First-principles data

formula; symmetry; case; method; remark; result; expt.
La2PdCuGe2; P-6m2; -; DFT-r2SCAN; -; "unit-cell edge length a 4.313 Å; c-axis lattice parameter 8.452 Å; theoretical density 7.234 g/cm³; average nearest-neighbor distance 2.747 Å; shortest Pd nearest-neighbour distance 2.490 Å; maximum distance from Pd to its first-shell neighbors 2.490 Å"; -
SrCu; R-3m; -3% strain applied along the [0001] axis; DFT-r2SCAN; -; "unit-cell edge length a 4.308 Å; c-axis lattice parameter 22.76 Å; theoretical density 4.116 g/cm³; average nearest-neighbor distance 2.829 Å; shortest Sr nearest-neighbour distance 3.170 Å; maximum distance from Sr to its first-shell neighbors 3.178 Å"; -
Pb2GaNbO6; I4/m; -; DFT-r2SCAN; -; lowest optical phonon frequency at Γ (imaginary shown as negative) -45.84 cm-1; -
TaNbPt2S6Se2; Cm; -4.5% isotropic strain within the (001) plane; rVV10; -; calculated energy band gap 0.00 eV; -
BaSr3ZnCd; Amm2; -; DFT-r2SCAN; -; calculated energy band gap 0.00 eV; -
Sn3InO; Pm-3m; +1% biaxial strain in the (001) plane; DFT-PBEsol; without LO-TO splitting; top zone-centre optical mode 90 cm-1; -
CsIrO2; P-3m1; -; DFT-PBEsol; -; E_form -0.76 eV atom⁻¹; -
Ti3Mo2Pt; P4/mmm; under 4 GPa pressure; HISS; without LO-TO splitting; top zone-centre optical mode 321 cm-1; -
rhombohedral KNbO3; R3m; +1.5% strain applied along the [1-100] axis; DFT-r2SCAN; -; "c-axis lattice parameter 6.977 Å; theoretical density 4.566 g/cm³; average nearest-neighbor distance 2.060 Å; shortest Nb nearest-neighbour distance 1.856 Å; maximum distance from Nb to its first-shell neighbors 2.250 Å; mean strain normal to the load axis -0.421 %"; unstrained KNbO3 (rhombic, Amm2): density = 4.64 g/cm³
B2AsN; P-4m2; -; DFT-PBEsol; without LO-TO splitting; top zone-centre optical mode 837 cm-1; -
Ga4Al3N5P2; Cm; -; mTASK; -; calculated energy band gap 0.40 eV; -
Ti2FeIr2PdAl2; P-4m2; +2% isotropic strain within the (001) plane; DFT-r2SCAN; -; "mean density of states in a window of roughly ±0.2 eV centred on E_F 0.438 states/eV per atom; spin polarisation of the electronic states near the Fermi level 24.34 %; maximum local spin moment 1.602 μB; E_strain 2.615 meV/atom; average in-plane normal stress (+ tensile, − compressive) 1.124 GPa"; -
Rb3WO3F3; R3; -; r2SCAN+D3(BJ); -; "lowest optical phonon frequency at Γ (imaginary shown as negative) 53.20 cm-1; orientationally averaged electronic relative permittivity ε_r,∞ 2.433; mean long-wavelength refractive index 1.560; extraordinary minus ordinary refractive index -0.059"; -
Ca3Pb6BiSb2; C2/m; -; DFT-PBEsol; -; Pb-site bond length averaged over the 12 nearest neighbours 3.434 Å; -
FeAu; P4/nmm; -; DFT-HSE06; -; "mean density of states in a window of roughly ±0.2 eV centred on E_F 0.386 states/eV per atom; spin polarisation of the electronic states near the Fermi level -40.09 %; maximum local spin moment 3.338 μB"; FeAu (P4/mmm): ordered moment = 2.5 μB (film, for Fe)
CsHO; Cmc2_1; +1.5% isotropic strain within the (001) plane; r2SCAN+D3(BJ); without LO-TO splitting; top zone-centre optical mode 3608 cm-1; -